## ZnCN₂ (R3̄m)
DD-r²SCANH results
calculated VBM–CBM gap: 4.06 eV
experiment: ZnCN2 (I-42d): band gap 4.32 eV (indirect gap)

## KAs (Cmcm)
r²SCAN results
calculated VBM–CBM gap: 0.00 eV

## InZnF3 (Pm-3m)
evGW@r²SCAN results
calculated VBM–CBM gap: 5.46 eV

## RbYSTe (R3m), lattice fixed to that of CsYSTe
HISS results
calculated VBM–CBM gap: 2.36 eV

## Hf3ZrC (Pm-3m)
r²SCAN results
calculated VBM–CBM gap: 0.00 eV

## Ba2LaZrO6 (C2/m), -0.8% uniaxial strain along [010]
TPSS results
calculated VBM–CBM gap: 0.00 eV

## ordered Cd₀.₅Hg₀.₅S₀.₇₅Se₀.₂₅ (Amm2)
PBE0-1/3+SOC results
calculated VBM–CBM gap: 2.16 eV

## LaPt₂Si₂ (I4/mmm)
PBEsol results
calculated VBM–CBM gap: 0.00 eV
experiment: LaPt2Si2 (CaBe2Ge2 type, P4/nmm): band gap 0 eV (a metal, no gap)

## BaAl₂SiSe₆ (P1)
r²SCAN results
calculated VBM–CBM gap: 2.83 eV

## Sc₂NbAlC (P4/mmm)
HSE06 results
calculated VBM–CBM gap: 0.00 eV

## ordered In₀.₂Ga₀.₄Al₀.₄As (R3m)
PBEsol results
calculated VBM–CBM gap: 0.37 eV

## Hg₃SSe₂ (Imm2), lattice fixed to that of Cd₃SSe₂
PBEsol results
calculated VBM–CBM gap: 0.00 eV